O26 Re2 Te5 Zn4 [P-3]
functional: HSE06
calculated least direct gap: 2.60 eV
calculated band gap with spin-orbit coupling: 2.60 eV

Al1 Cd1 Sb1 Te1 [Pmn2_1]
functional: HSE06
calculated least direct gap: 1.84 eV
calculated band gap with spin-orbit coupling: 1.61 eV

K1 P3 Si3 [Pbam]
functional: HSE06
calculated least direct gap: 2.22 eV

La4PoTe5 [Pmc21]
functional: HSE06
calculated least direct gap: 0.54 eV

Ca1 Se2 Tl2 [Ibam]
functional: HSE06
calculated least direct gap: 1.72 eV
calculated band gap with spin-orbit coupling: 1.51 eV

Bi1 Ca1 O6 Sr1 Y1 [P-1]
functional: HSE06
calculated least direct gap: 4.00 eV
calculated band gap with spin-orbit coupling: 3.85 eV

Zr2SnO5 [P21/c]
functional: HSE06
calculated least direct gap: 3.37 eV
density: 5.95 g/cm³

wolframite nickel tungsten oxide
functional: HSE06
calculated least direct gap: 4.03 eV
calculated band gap with spin-orbit coupling: 3.90 eV
experimental value: optical gap = 3.0 eV (from a Tauc plot that assumes an indirect gap, at room temperature, by optical absorption, on a platelet of compacted powder); NiWO4 (P2/c): smallest direct gap = 3.0 eV (nanostructure, UV-Vis-NIR absorbance)

TiO2 (titanium(IV) oxide) [P2_1/c]
functional: HSE06
calculated least direct gap: 3.92 eV
experimental value: TiO2 (anatase, I41/amd): smallest direct gap = 3.5 eV

Br14 H8 N2 S20 Th1 W6 [R-3]
functional: HSE06+D3
calculated least direct gap: 3.09 eV
calculated band gap with spin-orbit coupling: 2.96 eV
density: 4.43 g/cm³
energy above competing phases: 100 meV/atom

Sc2TeO6 (scandium tellurate) [P4_2/mnm]
functional: HSE06
calculated least direct gap: 4.43 eV
density: 4.93 g/cm³
energy above competing phases: 13 meV/atom

RbK6Li5Ba5Zn6GeF36 [Cm]
functional: HSE06
calculated least direct gap: 5.46 eV

Al3 Ca1 O7 Sc1 [P2_1/c]
functional: HSE06
calculated least direct gap: 5.84 eV
density: 2.84 g/cm³
energy above competing phases: 43 meV/atom

Ba1 O9 Pb1 Si3 [P-6c2]
functional: HSE06
calculated least direct gap: 4.33 eV

Mg11As4Se5 [C2/m]
functional: HSE06
calculated least direct gap: 2.24 eV
calculated band gap with spin-orbit coupling: 2.21 eV

Se1 Si1 Te1 [C2/m]
functional: HSE06
calculated least direct gap: 1.75 eV
calculated band gap with spin-orbit coupling: 1.52 eV

Ca1 Mg4 S5 [R3m]
functional: HSE06+D3
calculated least direct gap: 4.32 eV
density: 2.78 g/cm³

orthorhombic barium cerium oxide [Pnma]
functional: HSE06
calculated least direct gap: 4.13 eV
experimental value: optical gap = 4.1 eV (at an unstated temperature, by optical absorption spectroscopy)

InVO4 [I41/amd]
functional: HSE06
calculated least direct gap: 4.16 eV

Rb2Si4O9 [P-62m]
functional: HSE06
calculated least direct gap: 5.09 eV

ordered Ga0.5Al1.5O3 [P-1]
functional: HSE06
calculated least direct gap: 5.95 eV
density: 4.27 g/cm³
energy above competing phases: 11 meV/atom
experimental value: Ga0.5Al1.5O3 (alloy, R-3c): band gap = 7.88 eV (film, XPS energy-loss onset)

Sb2 Se2 Te1 [P-3c1]
functional: r2SCAN+D4
calculated least direct gap: 0.89 eV

Ga1 K1 Po2 [I4/mcm]
functional: HSE06
calculated least direct gap: 1.23 eV
calculated band gap with spin-orbit coupling: 0.42 eV
density: 6.21 g/cm³
energy above competing phases: -41 meV/atom

Ba8 O24 Ta4 Ti3 [P-3m1]
functional: HSE06
calculated least direct gap: 3.43 eV
calculated band gap with spin-orbit coupling: 3.42 eV

Ag1 Cs1 K1 Nb1 S4 [Fdd2]
functional: HSE06
calculated least direct gap: 3.14 eV

Cl1 Cu10 Mn1 Rb1 S12 Sb4 [Fmm2]
functional: HSE06
calculated least direct gap: 2.03 eV
density: 4.56 g/cm³
energy above competing phases: 101 meV/atom

Mg1 N2 Zr1 [I4_1/amd]
functional: r2SCAN
calculated least direct gap: 1.01 eV

Li4 N6 Si2 Sr3 [C2/m]
functional: HSE06
calculated least direct gap: 3.23 eV
calculated band gap with spin-orbit coupling: 3.21 eV

Al4 Rb1 Sb3 Te2 [P-4m2]
functional: HSE06
calculated least direct gap: 1.68 eV

In2SeS2 [P-3m1]
functional: HSE06
calculated least direct gap: 1.99 eV

N14 O6 Si17 [P2_1]
functional: HSE06
calculated least direct gap: 2.83 eV

K3BiO3 [I-43m]
functional: HSE06
calculated least direct gap: 4.09 eV
calculated band gap with spin-orbit coupling: 3.92 eV